C16H8Se3 (P2_12_12_1, orthorhombic) by r²SCAN+D3(BJ) → CBM effective mass 3.08 mₑ
Sc4As2SbSe (P2/m, monoclinic) by GGA-PBEsol → V/N 21 Å3/atom
Y2In2Ge2N (I4/mmm) by optB88-vdW (remark: doubtful: it includes the strain energy of another functional's geometry) → formation energy from the elements -0.4 eV/atom
Ga4CdSb4S (R3m, rhombohedral), under uniaxial strain of +2.4% in the [11-20] direction by HSE → calculated band-gap energy 0.6 eV
HfLu3N4 (Cmmm, orthorhombic), at the lattice parameters of Y3HfN4 by MS-PBEl → D(E) averaged from about 0.2 eV below to about 0.2 eV above EF 0.137 states/eV per atom
PdTa2 (I4/mcm, tetragonal) by SOGGA → D(E) averaged from about 0.2 eV below to about 0.2 eV above EF 0.941 states/eV per atom
PtCu3RuTa (Cm, monoclinic), 42% unlike-species pairs, Cm ordering by PET-MAD-S 1.6 (machine-learned potential) → V/N 13 Å3/atom
L12-ordered Pt3Co, under biaxial strain of -1% in the (110) plane by MEAM (force field) → ΔE vs. the undeformed cell 3.088 meV/atom, average in-plane stress (tensile positive) -3.444 GPa
ThPb (Pm-3m) by MVS → calculated band-gap energy 0.0 eV
PbCd2SSe2 (Cm) by GGA-PBEsol → V/N 30 Å3/atom
MoPt2-type Ni2V, under biaxial strain of +2.4% in the (001) plane by PET-OMAD-S (machine-learned potential) → V/N 11 Å3/atom; vs measured: unstrained Ni2V (Immm): volume = 11.57 Å³/atom (diffraction)
Ag2CuSn9 (C2/m) by GGA-PBEsol → V/N 24 Å3/atom
Al3Cu3Ni (R3m, rhombohedral) by GGA-PBEsol → D(E) averaged from about 0.2 eV below to about 0.2 eV above EF 0.334 states/eV per atom
CuSrGe3 (I4mm, tetragonal) by GGA-PBEsol → formation energy from the elements -0.4 eV/atom
SnZrTiSe6 (P312, trigonal) by vdW-DF-cx (remark: doubtful: it includes the strain energy of another functional's geometry) → formation energy from the elements -0.9 eV/atom
Co3CrSc2 (R-3m, rhombohedral) by GGA-PBEsol → V/N 13 Å3/atom